{"compound": "AuPSr", "space_group": "P-6m2, No. 187", "method": "DFT-HSE06", "volume per atom [Å^3/atom]": 23.1}
{"compound": "CaSb2", "space_group": "Cmcm", "method": "DFT (LDA)", "volume per atom [Å^3/atom]": 26.2}
{"compound": "AgCdCuGeS4", "space_group": "I-4, No. 82", "method": "DFT (LDA)", "volume per atom [Å^3/atom]": 20.1}
{"compound": "Ge2MgPdSr", "space_group": "I-4m2, No. 119", "method": "DFT-r2SCAN", "volume per atom [Å^3/atom]": 20.8}
{"compound": "CaAg2", "space_group": "Imma", "method": "BEEF-vdW", "volume per atom [Å^3/atom]": 24.7, "experiment": "volume = 23.05 Å³/atom (diffraction)"}
{"compound": "InGa3P3As", "space_group": "R3m", "method": "DFT-PBEsol", "volume per atom [Å^3/atom]": 22.0}
{"compound": "Al8CoNb2", "space_group": "P4/mmm, No. 123", "method": "DFT-r2SCAN", "volume per atom [Å^3/atom]": 15.4}
{"compound": "GeSeY2", "space_group": "R-3m, No. 166", "method": "SOGGA", "volume per atom [Å^3/atom]": 23.7}
{"compound": "YBi3S4Se2", "space_group": "Pm", "method": "PET-OMAD-S+D3(BJ) (machine-learned potential)", "volume per atom [Å^3/atom]": 24.9}
{"compound": "CSi2", "space_group": "C2/m", "method": "DFT-PBEsol", "volume per atom [Å^3/atom]": 13.2}
{"compound": "SnGe", "space_group": "Pmna", "method": "DFT (LDA)", "volume per atom [Å^3/atom]": 27.1}
{"compound": "FMgO2Sb", "space_group": "P21/m, No. 11", "system": "under uniaxial strain of +2% in the [001] direction", "method": "r2SCAN+rVV10", "volume per atom [Å^3/atom]": 13.1}